crystal  space group  system  method  remark  top optical phonon [cm⁻¹]  experimental value
ScAlIn2N4  P2/m  -  DFT (PBE)  without LO-TO splitting  616  -
zirconium nitride  Fm-3m  keeping the TiN lattice  PET-OMAD-S (machine-learned potential)  without LO-TO splitting  752  -
ScSbSeTe2  -  sheet, -2.4% biaxial strain in its plane  DFT (PBEsol)  without LO-TO splitting  259  -
Pb2HfTiO6  Pmm2  -  DFT (PBEsol)  without LO-TO splitting  721  -
ZrSi7C8  P3m1  -  PET-OMat-S (machine-learned potential)  without LO-TO splitting  893  -
GeSi7  Pmm2  P = 3 GPa  DFT (PBEsol)  without LO-TO splitting  518  -
MnP-type nickel monosilicide  Pnma  P = 20 GPa  r2SCAN meta-GGA  without LO-TO splitting  458  NiSi (Pnma): highest zone-centre phonon = 398 cm⁻¹ (film, Raman scattering at room temperature)
TlCu7O4  C2/m  -  MACE-MPA-0 (machine-learned potential)  without LO-TO splitting  644  -
CsCl-type IrGa  -  -  WC  without LO-TO splitting  178  -
Al4SbAs3  P-43m  +1.5% (001) biaxial strain, out-of-plane dimension fixed  r2SCAN meta-GGA  without LO-TO splitting  383  -
rhombohedral BTO  -  (0001)-plane biaxial strain: +1.2%  DFT (PBE)  without LO-TO splitting  531  unstrained BaTiO3 (R3m): highest zone-centre phonon = 522 cm⁻¹ (single crystal, Raman scattering)
Ca2TiRuO6  P4/mmm  -  SevenNet-0 (machine-learned potential)  without LO-TO splitting  759  -
D022 tantalum trialuminide  I4/mmm  -  DFT (PBE)  without LO-TO splitting  349  -
hexagonal close-packed platinum  -  (0001)-plane biaxial strain: +4.5%  MACE-MPA-0 (machine-learned potential)  without LO-TO splitting  152  -
InAlN2  Pmn21  keeping the GaAlN2 lattice  SevenNet-l3i5 (machine-learned potential)  without LO-TO splitting  882  -
MgCdZn6S8  P-42m  -  DFT (PBE)  without LO-TO splitting  369  -